Simulation summary

Crystal & Space group & Functional & Result & experiment \\
\hline
Hg$_3$Cs$_2$S$_4$ & Ibam & optB88-vdW & lattice constant a 6.325 Å; lattice constant b 11.823 Å; lattice constant c 14.405 Å & a = 6.278, b = 11.601, c = 14.431 Å (293 K, diffraction, on the paper's own axes) \\
ZnB12O24H10 & P2_1/c & optB86b-vdW & volume 8.9 Å³/atom & volume 8.94 Å³/atom (296 K, diffraction) \\